Calculated properties

## LaGa2 intermetallic (P6/mmm, No. 191)
r²SCAN results
theoretical density: 6.455 g/cc
average distance from each atom to its closest neighbor: 2.766 Å
unit-cell edge length a: 4.291 Å
c-axis length: 4.491 Å
average nearest-neighbor distance at the 12-coordinate La site: 3.344 Å
expt.: a = 4.33, c = 4.41 Å (AlB2 type (C32))

## Cd3Y2In3 intermetallic (P-6m2, No. 187)
GGA-PBEsol results
formation enthalpy: -0.1 eV/atom

## Tl (P63/mmc)
SevenNet-0 (machine-learned potential) results
C11: 19.87 GPa
C12: 29.05 GPa
C13: 21.04 GPa
C33: 27.56 GPa
C44: -0.55 GPa
expt.: C11 40.8 GPa (single crystal, 300 K, ultrasonic pulse-echo), C12 35.4 GPa (alpha, hcp, single crystal, 295 K, adiabatic), C13 29.9 GPa (α-Tl, hcp), C33 54.9 GPa (α-Tl, hcp), C44 7.3 GPa (hexagonal, single crystal, 298 K)

## Al3B3N4Sb2 (P3m1, No. 156)
PBE+D3(BJ) results
average distance from each atom to its closest neighbor: 1.928 Å
unit-cell edge length a: 2.921 Å
average nearest-neighbor distance at the 3-coordinate Sb site: 2.687 Å

## InGa3Al2N6 (P3m1)
GGA-PBE results
electron effective mass: 0.19 m_0

## Sc6SSe4Te4, 2D sheet
r²SCAN results
formation enthalpy: -1.7 eV/atom

## GaInAl2N4 (P2/m)
MACE-MPA-0 (machine-learned potential) results
cell volume per atom: 10 Å3/atom

## SnSSe (P2/m, No. 10)
PBE+D3(BJ) results
formation enthalpy: -0.4 eV/atom